{"compound": "Pt4S3Se4Te", "space_group": "Pm", "method": "rev-vdW-DF2", "mean Pt-site bond distance (CN = 6) [Å]": 2.775}
{"compound": "tetragonal CaMnSb₂", "space_group": "#139", "system": "under 8 GPa pressure", "method": "DFT (r2SCAN)", "maximum local spin moment [μB]": 3.898}
{"compound": "hexagonal ordered W₀.₅Mo₀.₅Te₂", "space_group": "#187", "system": "under 4 GPa pressure", "method": "rev-vdW-DF2", "lattice parameter a [Å]": 3.487, "c-axis length [Å]": 13.51, "calculated density [g cm⁻³]": 9.224, "mean NN distance [Å]": 2.721, "minimum first-shell coordination distance d_min of W [Å]": 2.725, "longest W–X distance (X = first-shell neighbor) [Å]": 2.725}
{"compound": "monoclinic NbTi₂Si₂Ge", "space_group": "#10", "method": "WC", "density of states N(E) averaged over approximately EF ± 0.2 eV [states/eV per atom]": 0.543}
{"compound": "tetragonal ordered CaZr₀.₅Ti₀.₅O₃", "space_group": "#123", "method": "DFT (PBEsol)", "conduction-band effective mass [m_e]": 0.65}
{"compound": "tetragonal GeS₂", "space_group": "#137", "method": "r²SCAN+D3(BJ)", "min. optical phonon freq. at Γ (imag. as negative) [cm-1]": 45.83}
{"compound": "Pd2AgCu", "space_group": "Fm-3m", "method": "DFT (PBEsol)", "remark": "without LO-TO splitting", "maximum zone-center phonon frequency (no LO-TO splitting) [cm-1]": 206}
{"compound": "trigonal MoSiC₂", "space_group": "#156", "method": "SCAN", "density of states N(E) averaged over approximately EF ± 0.2 eV [states/eV per atom]": 0.283, "average Fermi velocity [10⁵ m/s]": 3.655}
{"compound": "rhombohedral Al₂PCl", "space_group": "#166", "system": "keeping the In₂PCl lattice", "method": "DFT (PBE)", "mean NN distance [Å]": 2.836, "mean Al-site bond distance (CN = 3) [Å]": 2.691}
{"compound": "hexagonal YCl₃", "space_group": "#176", "system": "under 1 GPa pressure", "method": "vdW-DF-C09", "conduction-band effective mass [m_e]": 1.17}
{"compound": "Mo4HgPb", "space_group": "C2/m", "system": "at 12 GPa", "method": "vdW-DF-C09", "calculated band-gap energy [eV]": 0.0}
{"compound": "cubic diamond (C)", "observed": "band gap 5.5 eV (diamond)", "method": "PBE+D3", "calculated band-gap energy [eV]": 4.3}
{"compound": "wurtzite CdSe", "observed": "shear modulus 15.3 GPa, Young's modulus 50 GPa, C11 74.1 GPa (hexagonal, single crystal, 298 K), C12 46.09 GPa (single crystal, 300 K), C13 38.9 GPa (hexagonal, single crystal, 298 K)", "method": "DFT (PBEsol)", "Voigt–Reuss–Hill shear modulus [GPa]": 15.16, "Young's modulus E in the Hill approximation [GPa]": 41.50, "elastic stiffness constant C11 [GPa]": 74.16, "elastic stiffness constant C12 [GPa]": 45.25, "elastic stiffness constant C13 [GPa]": 38.23}
{"compound": "monoclinic Hf₂Ti₂CN₃", "space_group": "#8", "system": "(001) biaxial strain, ε∥ = +1.6%, ε⊥ = 0", "method": "DFT (r2SCAN)", "mean NN distance [Å]": 2.198, "minimum first-shell coordination distance d_min of N [Å]": 2.197, "longest N–X distance (X = first-shell neighbor) [Å]": 2.275}
{"compound": "orthorhombic Zr₂O₃Te", "space_group": "#25", "method": "SevenNet-0+D3(BJ) (machine-learned potential)", "mean atomic volume [Å³ per atom]": 20}
{"compound": "Nb3W4", "space_group": "Cm", "system": "+1.5% shear strain between [010] and [001]", "method": "DFT (PBE)", "E(ε) − E(0) [meV atom⁻¹]": 1.288, "tangential stress [GPa]": 1.623}